Calculated properties

Formula & Space group & Case & Method & Remark & Calculated smallest direct gap [eV] & experiment \\
\hline
WMoSe4 & Pmma & -0.5% biaxial strain in the (001) plane & PBE+D3(BJ) & - & 1.037 & unstrained WMoSe4 (alloy, P63/mmc): smallest direct gap 1.6 eV (80 K, reflectance) \\
MoS2 & - & sheet, on the lattice of MoSe2 & HSE & - & 1.791 & - \\
KTlCl$_2$ & P$\bar{3}$m1 & keeping the KTlBr$_2$ lattice & GW (G₀W₀@PBE) & - & 5.692 & - \\
tetragonal InTe & I4/mcm & - & r²SCAN & - & 0.218 & band gap 0.4 eV (tetragonal TlSe-type, 77 K, scanning tunnelling spectroscopy) \\
Ga$_3$PAs$_2$ & I$\bar{4}$m2 & - & HSE & - & 1.484 & - \\
Ta2O5 & Pmmn & - & GGA-PBE & - & 2.876 & Ta2O5 (Amm2): band gap 4.0 eV (powder, diffuse reflectance) \\
Na2SrGeI6 & P4/mmm & at 1.5 GPa & HSEsol & - & 1.524 & - \\
SnGeSiS$_6$ & Cc & biaxially strained by -1% in the (001) plane & HSE06@PBE & - & 2.926 & - \\
BeSe & P4$_2$/mnm & - & HSE06@PBE & - & 4.269 & BeSe (zincblende, F-43m): smallest direct gap 5.5 eV (direct gap at zone centre) \\
La$_2$ScAlO$_6$ & P4/mmm & 8 GPa & LDA (VWN) & - & 3.002 & - \\
PbZr$_3$O$_4$F$_6$ & Fm$\bar{3}$m & - & HSE06@PBE & - & 5.057 & - \\
spinel CdAl$_2$S$_4$ & - & - & GGA-PBE & - & 2.467 & CdAl2S4 (I-4): band gap 3.82 eV (single crystal, 295 K, transmittance and reflectance) \\
Pb$_2$SSe & P4/nmm & - & LDA & - & 0.237 & PbS0.5Se0.5 (alloy, Fm-3m): band gap 0.33 eV (300 K) \\
HfZrSi2O8 & P2 & on the lattice of HfTiSi2O8 & r²SCAN & - & 4.682 & - \\
Al2SiGeO7 & Cm & - & HSEsol & - & 5.583 & - \\
SnPtS$_2$Se$_2$ & - & 2D slab, +0.8% in-plane biaxial strain & HSE & - & 1.909 & - \\
B20 RuSi & - & biaxially strained by -2.25% in the (001) plane & LDA & doubtful: the gap is so narrow that the bands may be crossed or inverted & 0.269 & unstrained RuSi (P213): band gap 0.26 eV (electrical transport) \\
In2GaAlAs4 & Pmm2 & - & GW (G₀W₀@PBE) & - & 0.923 & - \\
CaCo$_2$O$_4$ & Cmcm & - & r²SCAN & - & 0.956 & - \\
SnO & Pmn2$_1$ & -1% [001] uniaxial strain & PBE0@PBE & - & 3.225 & unstrained SnO (P4/nmm): smallest direct gap 2.27 eV \\
rutile HfO2 & P42/mnm & - & HSE & - & 5.545 & HfO2 (phase not stated): smallest direct gap 5.9 eV \\
HfSn$_3$O$_8$ & Pmmm & - & GGA-PBEsol & - & 1.272 & - \\
Na$_2$ZnTe$_2$ & P2$_1$/c & - & GGA-PBE & - & 1.695 & - \\
SbBr3 & C2/m & -2.4% uniaxial strain along [100] & LDA & - & 2.051 & - \\
In$_3$As$_2$P & P3m1 & - & HSE & - & 0.709 & In3As2P (alloy, F-43m): band gap 0.7 eV (0 K, transmission edge and photoluminescence) \\
In$_5$AlP$_4$As$_2$ & P3m1 & biaxially strained by -2% in the (0001) plane & r²SCAN & - & 0.895 & - \\
Tl$_4$PbTe$_3$ & I4/mcm & biaxially strained by +0.75% in the (001) plane & PBE0 & - & 1.163 & unstrained Tl4PbTe3 (tetragonal, I4/mcm): band gap 0.19 eV (single crystal, ellipsometry / UV-vis diffuse reflectance) \\
SnSi2O6 & C222 & at 12 GPa & HSE & - & 4.656 & - \\
SrTiO$_3$ & P4mm & - & HSEsol & - & 3.809 & SrTiO3 (cubic perovskite, Pm-3m): smallest direct gap 3.75 eV (Γ-Γ) \\
MgS & P6$_3$mc & biaxially strained by -1.5% in the (0001) plane & HSE06@PBE & - & 4.547 & - \\
LuAlO$_3$ & Imma & - & PBE0@PBE & - & 7.108 & - \\
MgZn$_2$S$_3$ & P3m1 & under biaxial strain of +3% in the (0001) plane, other dimensions fixed & GGA-PBEsol & - & 2.100 & - \\